First-principles data

In₃Al₃P₂Sb₄ (space group P3m1, No. 156), at 3 GPa by PBEsol → volume 27 Å3/atom
W₂TaVC₂ (space group Cm, No. 8) by PBEsol → volume 12 Å3/atom
In₂SnPb (space group F222, No. 22) by MACE-MPA-0 (machine-learned potential) → volume 29 Å3/atom
Li₂CdSiSe₄ (space group I4̄, No. 82) by LDA → volume 23 Å3/atom
In₂Ga₂P₂SbAs (space group P2, No. 3) by LDA → volume 25 Å3/atom
EuMn₂Sb₂ (space group P3̄m1, No. 164) by HSE12s (remark: not the ground state; doubtful) → volume 30 Å3/atom
YSnN₂ (space group R3̄m, No. 166) by optB88-vdW → volume 15 Å3/atom
GaAl₆P₇ (space group R3m, No. 160) by vdW-DF3-opt2 → volume 21 Å3/atom
Sc₂GaN₃ (space group P2/m, No. 10) by PET-OMAD-S (machine-learned potential) → volume 11 Å3/atom
TaNiCu₄ (space group F4̄3m, No. 216) by HSE06 → volume 12 Å3/atom
Mn₃B₄ (space group Immm, No. 71) by HSE06 (remark: doubtful) → volume 9 Å3/atom [experimental value: volume = 8.24 Å³/atom (diffraction)]
SnH4 (space group C2/c), at 3 GPa by rVV10 → volume 11 Å3/atom
LaHfIr₂ (space group P4/mmm, No. 123) by LDA → volume 19 Å3/atom
BaSnTeO₆ (space group P6̄c2, No. 188) by vdW-DF2 → volume 17 Å3/atom
MnFeAgAl₃ (space group I4/mmm, No. 139) by PBEsol → volume 13 Å3/atom
NaGaAs (space group C2/m, No. 12), at 3 GPa by PBEsol → volume 21 Å3/atom